Computed values

LiHgZr₂Te₄ in P3̄m1, no. 164 | r2SCAN | bulk modulus: 23 GPa
Ba₅In₅Pb in P6̄m2, no. 187 | r2SCAN | bulk modulus: 29 GPa
LiBF₄ in P3₁21, no. 152 | PBE | bulk modulus: 8 GPa
CaCoGaSi in Cmcm | r2SCAN | bulk modulus: 89 GPa
CsNaSnO3 in Cmcm | r2SCAN | bulk modulus: 59 GPa
MgSO₄ in R3̄, no. 148 | r2SCAN+rVV10 | bulk modulus: 53 GPa [measured: MgSO4 (Cmcm): bulk modulus 64.11 GPa (neutron powder diffraction to 6.4 GPa at room temperature)]
ScB₂C in Pbam, no. 55 | r2SCAN | bulk modulus: 200 GPa
ScCuAl in Cmcm, no. 63 | r2SCAN | bulk modulus: 106 GPa
BaHg2 in P6/mmm | r2SCAN | bulk modulus: 27 GPa
BeB₂ in P6₃/mmc, no. 194 | PBE | bulk modulus: 222 GPa [measured: BeB2 (phase not stated): bulk modulus 163 GPa (ceramic, contains small amount of Be2B, density 2.25 g/cm3)]
LiUF₆ in R3̄, no. 148 | r2SCAN+rVV10 | bulk modulus: 25 GPa
RuReO₆ in R3̄, no. 148 | r2SCAN | bulk modulus: 44 GPa